Calculated properties

[HSE06] AlCo2Sc2 (Immm, no. 71): atomic volume = 15.5 Å³/atom
[r2SCAN+D3(BJ)-ATM] TaTlBa2O6 (Fm-3m, no. 225): heat of formation = -2.71 eV/atom
[r2SCAN] Ca2SnO4 (calcium orthostannate) (Pbam, no. 55), at 3 GPa: unit-cell parameter a = 5.709 Å, b-axis length = 9.622 Å, cell length c = 3.247 Å, crystal density = 4.895 g/cc, avg. NN distance r_NN = 2.142 Å, shortest Ca–neighbor distance in the first coordination shell = 2.336 Å [measured: Ca2SnO4 (Pbam): a = 5.754, b = 9.702, c = 3.266 Å (diffraction, on the paper's own axes)]
[HSE06] SiGe (P-3m1): unit-cell parameter a = 3.907 Å, cell length c = 6.454 Å, crystal density = 3.921 g/cc, avg. NN distance r_NN = 2.395 Å, shortest Ge–neighbor distance in the first coordination shell = 2.413 Å, maximum first-shell bond length around germanium = 2.419 Å
[LDA] Ba4O3 (P-43m), +2.4% biaxial strain in the (111) plane: strain energy = 5.064 meV/atom, avg. in-plane stress (+ = tension) = 1.197 GPa
[rMS-RPBEl] Ir2Ru4CrTi (Cmmm, no. 65): heat of formation = -0.21 eV/atom
[PBEsol] Pt2Hf2Ca (I4/mmm, no. 139): B_0 = 121 GPa
[HISS+SOC] Ga2Rh4Ba2AsP (Amm2, no. 38): DOS within ~0.4 eV of E_F = 0.194 states/eV per atom
[SCAN0] Pb3CdS3Se (R3m, no. 160): calculated smallest direct gap = 1.790 eV
[r2SCAN] SrCaAuSb (F-43m), on the lattice of SrCaAuBi: avg. NN distance r_NN = 3.371 Å, average distance from the Sb site to its 8 nearest neighbors = 3.371 Å
[rVV10] Ti3S3Se2Te (R3, no. 146): calculated band gap E_g = 0.00 eV
[PBEsol] B4PAsSb2 (R3m, no. 160): v_t (polycrystal) = 4.408 km/s, Debye temperature from elastic constants = 583.7 K
[RPA@r2SCAN] Sr3S2Se (P-3m1) (remark: doubtful: it includes the strain energy of another functional's geometry): heat of formation = -2.49 eV/atom
[PBEsol] ordered Hf0.5Zr0.5B2 (P6/mmm, no. 191): DOS within ~0.2 eV of E_F = 0.108 states/eV per atom, Voigt–Reuss–Hill shear modulus = 248.5 GPa, E_VRH = 563.3 GPa, elastic constant C11 = 602.9 GPa, elastic constant C12 = 64.87 GPa, elastic constant C13 = 127.7 GPa [measured: Hf0.5Zr0.5B2 (alloy, P6/mmm): Young's modulus 528.2 GPa (98% dense, micro-indentation)]
[PET-OMat-S+D3(BJ) (machine-learned potential)] PtBa3O4 (I4/mmm, no. 139), +1% (001) biaxial strain: strain energy = 3.317 meV/atom, avg. in-plane stress (+ = tension) = 2.835 GPa
[PBEsol] BiTaO5 (P4/n, no. 85) (remark: doubtful): mean electronic dielectric constant ε_∞ = 7.804, long-wavelength refractive index n_∞ averaged over polarisation directions = 2.794
[r2SCAN+SOC] B2 RuV (Pm-3m, no. 221): DOS within ~0.2 eV of E_F = 1.556 states/eV per atom
[MS-PBEl] L12 Ni3Cr (Pm-3m, no. 221), +1% uniaxial strain parallel to [001]: atomic volume = 11.0 Å³/atom
[r2SCAN+D3(BJ)] O1-NiO2 (P-3m1) (remark: without LO-TO splitting): highest optical phonon frequency at Γ = 683 cm^-1
[LDA] HgZn2CdSeTe3 (Cm, no. 8) (remark: doubtful: the gap is so narrow that the bands may be crossed or inverted): calculated smallest direct gap = 0.056 eV
[PBEsol] CaSb2SnO6 (R3, no. 146) (remark: doubtful): conduction-band effective mass = 0.88 m0
[PBEsol] FeNb3 (C2/m, no. 12): magnetic moment = 0.06 μB/atom
[PBEsol] VMo3Cu4Al4 (I4mm), at 8 GPa: DOS within ~0.4 eV of E_F = 0.477 states/eV per atom
[r2SCAN] OsCeSi3 (I4mm, no. 107): calculated band gap E_g = 0.00 eV
[LDA] Ta2WTiC2 (Pm): DOS within ~0.2 eV of E_F = 0.314 states/eV per atom
[LDA] InAuMg (F-43m, no. 216): heat of formation = -0.47 eV/atom
[N12] Al2B4N5P (R3, no. 146): atomic volume = 8.5 Å³/atom
[r2SCAN] Cu2MgSiS2Te2 (Fmm2): conduction-band effective mass = 0.28 m0
[HLE17] CuLaBaO4 (I4mm, no. 107), +3% (001) biaxial strain: calculated band gap E_g = 0.00 eV
[HSE06] Hf2Ru (P-3m1) (remark: without LO-TO splitting): highest optical phonon frequency at Γ = 185 cm^-1
[r2SCAN+D3(BJ)] Bi4SSeTe4 (Pm, no. 6): atomic volume = 32.3 Å³/atom
[HSE06] wurtzite MgO (P63mc): calculated band gap E_g = 5.17 eV [measured: MgO (Fm-3m): band gap 7.8 eV]